[r2SCAN+rVV10] Ca4O3(OH)2 in P-3m1 (remark: has imaginary modes): minimum phonon frequency (negative if imaginary) = -184 cm-1, max. phonon frequency = 3813 cm-1, maximum longitudinal phonon frequency at the Gamma point = 3813 cm-1
[DFT-r2SCAN] monoclinic SrCuCrS3 in P21/m, No. 11, temp. 600 K: phononic part of the thermal conductivity = 1.5 W m-1 K-1, lattice thermal conductivity κ_pure of isotopically pure material = 1.5 W m-1 K-1, κph with boundary scattering for 100 nm grains = 1.2 W m-1 K-1, phonon thermal diffusivity = 0.71 mm²/s, CV = 2.12 MJ/(m³ K), specific-heat-weighted anharmonic phonon linewidth in percent of frequency = 6.2
[DFT-r2SCAN] monoclinic Cu2AlSe2S in Cc, No. 9, temp. 300 K (remark: metallic, and in good metals electrons carry most of the heat; the lattice part leaves out scattering by electrons, so may be too high): lattice thermal conductivity κL in the a direction = 8.2 W m-1 K-1, lattice thermal conductivity along [010] = 7.7 W m-1 K-1, phonon thermal conductivity parallel to c = 8.4 W m-1 K-1
[DFT-r2SCAN] Hf3SiO8 in P-43m, at 300 K: phononic part of the thermal conductivity = 6.4 W m-1 K-1, lattice thermal conductivity κ_pure of isotopically pure material = 6.4 W m-1 K-1, κph with boundary scattering for 100 nm grains = 4.7 W m-1 K-1, phonon thermal diffusivity = 2.3 mm²/s, CV = 2.81 MJ/(m³ K), specific-heat-weighted anharmonic phonon linewidth in percent of frequency = 1.9
[r2SCAN+rVV10] K3NbS4 in Pnma: max. phonon frequency = 472 cm-1, maximum longitudinal phonon frequency at the Gamma point = 472 cm-1, mean phonon frequency = 172 cm-1, Debye temp. (from avg. phonon frequency) = 330 K, width of the largest phonon bandgap = 231 cm-1, zero-point vibrational energy = 32.0 meV atom⁻¹
[r2SCAN + SOC] cubic Hg3S2F2 in I213, No. 199, hole-type charge carriers: S at carrier concentration 1e+18 cm⁻³ and T = 300 K = 759 μV/K, S at carrier concentration 1e+19 cm⁻³ and T = 300 K = 561 μV/K, S at carrier concentration 1e+20 cm⁻³ and T = 300 K = 362 μV/K, S at carrier concentration 1e+21 cm⁻³ and T = 300 K = 164 μV/K
[r2SCAN+rVV10] monoclinic MgHg2Te3 in Cc, No. 9, temp. 300 K: phonon frequency below which 50% of the heat is carried = 14 cm-1, phonon frequency below which 90% of the heat is carried = 65 cm-1
[r2SCAN+rVV10 and r2SCAN] monoclinic SrSn3S4 in Pm, No. 6: frequency of the most intense Raman mode = 177 cm-1, integrated intensity of the strongest Raman line as a percentage of the total = 31, scattering efficiency of the most intense Raman band = 22000 ×10⁻⁹ per cm per sr, total Raman scattering efficiency = 70000 ×10⁻⁹ per cm per sr, isotropic average of the electronic dielectric tensor = 10.96
[DFT-r2SCAN] trigonal MgPdF6 in P-31c, No. 163: max. phonon frequency = 676 cm-1, maximum longitudinal phonon frequency at the Gamma point = 676 cm-1, mean phonon frequency = 326 cm-1, Debye temp. (from avg. phonon frequency) = 626 K, width of the largest phonon bandgap = 126 cm-1, zero-point vibrational energy = 60.7 meV atom⁻¹
[HSE06 + SOC] monoclinic MgBeSe2 in Cm, No. 8, hole-type charge carriers: S at carrier concentration 1e+18 cm⁻³ and T = 600 K = 612 μV/K, S at carrier concentration 1e+19 cm⁻³ and T = 600 K = 416 μV/K, S at carrier concentration 1e+20 cm⁻³ and T = 600 K = 233 μV/K, S at carrier concentration 1e+21 cm⁻³ and T = 600 K = 100 μV/K
[DFT-r2SCAN] 21R-SiC: high-frequency relative permittivity = 6.60, ε_ion = 3.31, refractive index = 2.57, birefringence Δn = 0.033, reflectance in the transparent region below the gap = 0.193, electronic polarizability = 3.21 Å³ per formula unit [measured: SiC (21-layer polytype, R3m): size of the birefringence 0.0382 (doped, at 584 nm, interference fringes in a prism); SiC (3C, F-43m): electronic permittivity 6.38 (infrared transmission); SiC (phase not stated): refractive index 2.68 (average)]
[r2SCAN + SOC] trigonal WMoSeS3 in P3m1, No. 156, CB electrons (remark: The undoped crystal's own electrons and holes change the coefficient by 10 μV/K or more up to 10¹⁸ per cm³ at 900 K, and the second set's often at heavier doping and lower temperature too. Those values hang on the gap, and on giving electrons and holes the same relaxation time. r2SCAN usually makes a gap too narrow. HSE06 gives these bands a gap of 1.08 eV): peak relaxation-time-normalized power factor at 300 K with S at least 100 μV K⁻¹ in absolute value = 4.4 ×10¹⁰ W/(m K² s), peak relaxation-time-normalized power factor at 600 K with S at least 100 μV K⁻¹ in absolute value = 23 ×10¹⁰ W/(m K² s)
[r2SCAN + SOC] CdGa4As4S in R3m (remark: The undoped crystal's own electrons and holes change the coefficient by 10 μV/K or more up to 10¹⁸ per cm³ at 900 K, and the second set's often at heavier doping and lower temperature too. Those values hang on the gap, and on giving electrons and holes the same relaxation time. r2SCAN usually makes a gap too narrow. HSE06 gives these bands a gap of 1.17 eV): number density of carriers of each sign without doping at 600 K = 3.4e+15 cm^-3, number density of carriers of each sign without doping at 900 K = 8.9e+16 cm^-3
[r2SCAN + SOC] triclinic C26H32N4O8Zn in P-1, No. 2, hole-type charge carriers (remark: The holes are so heavy that they may hop rather than move in bands, which the calculation assumes): S at carrier concentration 1e+18 cm⁻³ and T = 600 K = 697 μV/K, S at carrier concentration 1e+19 cm⁻³ and T = 600 K = 499 μV/K, S at carrier concentration 1e+20 cm⁻³ and T = 600 K = 298 μV/K, S at carrier concentration 1e+21 cm⁻³ and T = 600 K = 71 μV/K
[DFT-r2SCAN] ferrite (Fe): net magnetic moment μ = 2.65 μB per atom [measured: saturation moment per atom 2.22 μB (from saturation magnetisation)]
[DFT-r2SCAN] rhombohedral SrSi(BO3)2 in R-3, No. 148, temp. 300 K: third-order force as a percentage of the second-order force for classical thermal displacements = 12, percentage contribution of four-phonon processes to the scattering of heat-carrying phonons = 5, percentage contribution of tunneling to thermal conductivity = 3